Computed values

| Crystal | Space group | Theory | Remark | Result | experimental value |
|---|---|---|---|---|---|
| GaI2Cl | P-1 | r²SCAN+rVV10 | - | Ga–Cl nearest-neighbor distance 2.15 Å; Ga–I nearest-neighbor distance 2.48 Å | - |
| CdFeTeO6 | P42nm | r²SCAN+U | - | net spin moment 0.00 μB/atom | - |
| TaNi2Zn | Fm-3m | r2SCAN meta-GGA | - | g(EF) 0.81 per eV per atom | - |
| Nb3Co8Al | R3m | r2SCAN meta-GGA | - | net spin moment 1.08 μB/atom | - |
| Sr2MnPaS6 | P21/c | r2SCAN meta-GGA | - | volume 23.7 Å^3/atom | - |
| CuAuZn3 | Cmcm | r2SCAN meta-GGA | - | Vzz(Cu) 2.54 ×10²¹ V/m²; copper electric field gradient (EFG) asymmetry parameter 0.02; absolute value of the nuclear quadrupole coupling constant of copper 13.5 MHz; Cu NQR frequency ν_NQR (highest line) 6.75 MHz | - |
| In7Ga2Bi2 | C2/m | r2SCAN meta-GGA | elastically unstable | C11 48.0 GPa; C12 35.0 GPa; C13 40.7 GPa; C22 48.0 GPa; C23 38.7 GPa; C33 45.9 GPa | - |
| Fr2KYF6 | Fm-3m | r2SCAN meta-GGA | - | CBM effective mass 0.43 mₑ | - |
| YbPdGa | Pnma | r2SCAN meta-GGA | - | abs. cross section per particle volume (small sphere in water, 400–700 nm) 24 μm²/μm³; abs. cross section per particle volume (small sphere in water, 700–1350 nm) 4.7 μm²/μm³ | - |
| C5H13NO | P2_12_12_1 | r²SCAN+rVV10 | - | mean C Bader volume 8.0 Å³; mean H Bader volume 6.0 Å³; mean O Bader volume 16.2 Å³; mean N Bader volume 14.1 Å³ | - |
| Sr2NiSi2 | C2/m | r2SCAN meta-GGA | - | Sr 4d partial density of states at the Fermi level per eV per Sr atom 0.48; Ni 3d partial density of states at the Fermi level per eV per Ni atom 0.52; Si 3p partial density of states at the Fermi level per eV per Si atom 0.50 | - |
| Ca2Ag4ZnAl3 | P-4m2 | r2SCAN meta-GGA | - | Ag–Al nearest-neighbor distance 2.53 Å; Ag–Zn nearest-neighbor distance 2.62 Å; Ca–Ag nearest-neighbor distance 3.33 Å | - |
| SrRu2Sn2B | P4/mmm | r2SCAN meta-GGA | - | absolute value of the nuclear quadrupole coupling constant of boron 1.95 MHz; B NQR frequency ν_NQR (highest line) 0.977 MHz | - |
| KInGa2I4 | P2/m | r²SCAN+rVV10 | - | hole eff. mass (b direction) 0.26 mₑ; hole effective mass at 10° from [10−1] 0.27 mₑ; hole effective mass at 10° from [101] 0.29 mₑ | - |
| RbTlBr2 | P4/mmm | HSE06 hybrid DFT | - | computed minimum direct band gap 3.47 eV; computed fundamental gap including spin–orbit effects 2.36 eV; computed minimum direct band gap with spin-orbit coupling 3.09 eV | - |
| Ba2Ti6O11N2 | C2/m | r2SCAN meta-GGA | - | volume 12.8 Å^3/atom | - |
| BaFeCr2O8 | P-1 | HSE06 hybrid DFT | - | computed minimum direct band gap 1.63 eV | - |
| HfMnAs2 | P-3m1 | r2SCAN meta-GGA | - | incompressibility 89 GPa | - |
| Y8SiSe3S4 | R-3m | r2SCAN meta-GGA | - | Vzz(Si) -0.05 ×10²¹ V/m²; silicon electric field gradient (EFG) asymmetry parameter 0.00; Vzz(Se) -2.29 ×10²¹ V/m²; selenium electric field gradient (EFG) asymmetry parameter 0.71 | - |
| BiHg4Se2Cl5 | P2_1/c | HSE06 hybrid DFT | - | computed band gap 3.06 eV | band gap = 2.53 eV (powder, diffuse reflectance) |
| Y6Al2ON | Fm-3m | r2SCAN meta-GGA | metallic, and in good metals electrons carry most of the heat | B/G 1.39; speed of sound (longitudinal) 6.10 km/s; transverse speed of sound 3.70 km/s; mean sound speed 4.08 km/s; Debye temperature θD 438 K; minimum lattice contribution to the thermal conductivity 0.98 W/(m·K) | - |
| NiCu2Al4 | I4/mmm | r2SCAN meta-GGA | - | bare Drude plasma energy 6.59 eV; minimum Drude plasma frequency over polarization directions 6.51 eV; lowest volume plasmon energy Ep 16.49 eV; αs (opaque sample) 36 %; daylight transmission at 10 nm thickness 14 %; spectral extent of optical hyperbolicity 0.00 eV | - |
| Sr7Sn3N2 | Cmmm | r2SCAN meta-GGA | - | interband imaginary permittivity ε″ at 0.5 eV 6.3; interband imaginary permittivity ε″ at 0.75 eV 5.2; interband imaginary permittivity ε″ at 1 eV 5.5; interband imaginary permittivity ε″ at 1.25 eV 8.4; interband imaginary permittivity ε″ at 1.5 eV 15; interband imaginary permittivity ε″ at 2 eV 11 | - |
| C14H8CdN4O4 | P2_1/c | r²SCAN+rVV10 | - | mh* (∥ c) 3.3 mₑ; hole eff. mass (b direction) 5.2 mₑ; mh* normal to the bc plane 7.1 mₑ | - |
| V7Rh6 | R-3m | r2SCAN meta-GGA | - | Vzz(Rh) 5.20 ×10²¹ V/m²; rhodium electric field gradient (EFG) asymmetry parameter 0.60 | - |
| NbNiGe2 | P4/nmm | r2SCAN meta-GGA | - | C11 279 GPa; C12 115 GPa; C13 112 GPa; C33 247 GPa; C44 117 GPa; C66 128 GPa | - |
| La2NiPtP2 | P-6m2 | r2SCAN meta-GGA | - | Pt 5d orbital occupancy per atom 8.9; centroid of the occupied Pt 5d PDOS (EF = 0) -4.02 eV; P 3p orbital occupancy per atom 3.8; centroid of the occupied P 3p PDOS (EF = 0) -3.64 eV | - |
| Ca2Ag3 | Cmce | r2SCAN meta-GGA | - | abs. cross section per particle volume (small sphere in water, 400–700 nm) 51 μm²/μm³; abs. cross section per particle volume (small sphere in water, 700–1350 nm) 3.8 μm²/μm³ | - |
| Ba2PoI2 | P-3m1 | r²SCAN+SOC | - | VB spin splitting 0.00 meV; linear spin-splitting coefficient for holes 0.00 eV Å; conduction-band spin splitting 0.00 meV; SOC-induced spin-splitting parameter α (conduction band) 0.00 eV Å | - |
| La3RhPd2InSn2 | Amm2 | r2SCAN meta-GGA | - | C11 134 GPa; C12 72.2 GPa; C13 76.6 GPa; C22 124 GPa; C23 59.3 GPa; C33 123 GPa | - |
| EuSi6ON8 | Imm2 | r2SCAN meta-GGA | - | net spin moment 0.44 μB/atom | - |
| Ag5Cu2F12 | C2/m | r2SCAN meta-GGA | metallic, and in good metals electrons carry most of the heat | B/G 4.58; speed of sound (longitudinal) 3.90 km/s; transverse speed of sound 1.60 km/s; mean sound speed 1.82 km/s; Debye temperature θD 226 K; minimum lattice contribution to the thermal conductivity 0.69 W/(m·K) | - |